Within DFT (PBEsol), SiGe (P3m1) is found to have a volume of 21.5 Å³/atom.
AlBN₂ (P3m1) (+4.5% biaxial strain in the (0001) plane) was studied in DFT (PBEsol), where its volume equals 8.8 Å³/atom.
Zn₃Cd₅Te₈ (Cm) was studied in DFT (PBE), where its volume equals 33.6 Å³/atom.
ZnSiO₃ (Ibam) (started as Ibam) was studied in DFT (PBEsol), where its volume equals 14.0 Å³/atom. Experimentally, ZnSiO3 (C2/c) has a volume of 11.05 Å³/atom (diffraction).